[HSE06@PBE] ordered Ba0.5Sr0.5ZnNF (P21/m, No. 11), 2 + 2 superlattice: computed band gap Eg = 2.38 eV
[LDA] KTlTeCl6 (F-43m, No. 216), 1 + 1 superlattice: computed band gap Eg = 2.12 eV
[HSE06@PBE] ordered Hg0.5Mg0.25Zn0.25S (P3m1, No. 156), 1 + 1 superlattice: computed band gap Eg = 1.59 eV
[LDA] tungsten disulphide (WS2), 2D sheet, two layers, turned 180°, S over a hollow: computed band gap Eg = 1.45 eV
[HSE06@PBE] rutile germania (P42/mnm, No. 136): computed band gap Eg = 2.96 eV; vs measured: band gap 4.68 eV (rutile, 10 K, optical absorption)
[PBEsol] ZnInPS (R3m): computed band gap Eg = 0.70 eV
[LDA (VWN)] antifluorite disodium oxide: computed band gap Eg = 1.93 eV
[PBE] PtPdGe2 (Pmn21, No. 31): computed band gap Eg = 0.00 eV
[PBEsol] Fe2Pt3PdNi2 (Pmm2, No. 25): computed band gap Eg = 0.00 eV
[PBE] MgSnSe2 (Pm, No. 6): computed band gap Eg = 0.98 eV
[PBE0@PBE] paraelectric antimony sulfide iodide (Pnma, No. 62): computed band gap Eg = 2.96 eV; vs measured: band gap 1.88 eV
[PBE0@PBE] SnBiSbS4, 2D sheet: computed band gap Eg = 1.51 eV
[r2SCAN] ordered PbSnTe0.5S0.5Se (P4/mmm, No. 123), 2 + 2 superlattice: computed band gap Eg = 0.00 eV
[r2SCAN] LaCeCu2Sn2 (P-3m1, No. 164), 1 + 1 superlattice: computed band gap Eg = 0.00 eV
[HSE03] ordered In0.5Al0.5P0.5As0.5 (Pm, No. 6): computed band gap Eg = 1.41 eV
[rev-vdW-DF2] TaMoSe2S2 (P-6m2, No. 187), 2 + 2 superlattice: computed band gap Eg = 0.00 eV
[PBE] LiSbSe2 (Pmmn, No. 59): computed band gap Eg = 0.30 eV
[HSE06] KLaRu2O6 (P4/mmm, No. 123): computed band gap Eg = 0.00 eV
[LAK] CsSnP (P63mc): computed band gap Eg = 0.87 eV
[HSE06] BiSbSe3, 2D sheet, two layers, parallel, Se over Se: computed band gap Eg = 0.91 eV
[HSE06] VPO3, 2D sheet, two layers, parallel, O over a deeper O (remark: doubtful: the cells may be in different spin or electronic states, so their differences needn't come from the stated change): computed band gap Eg = 2.96 eV
[LDA] molybdenum ditelluride (MoTe2), 2D sheet, two layers, parallel, Te over a hollow: computed band gap Eg = 0.95 eV
[PBEsol+D3] ordered GaSe0.5S0.5, 2D sheet, two layers, parallel, S over Se: computed band gap Eg = 1.99 eV
[HSE06@PBE] ordered NaBiS1.5Se0.5 (Imm2, No. 44): computed band gap Eg = 1.14 eV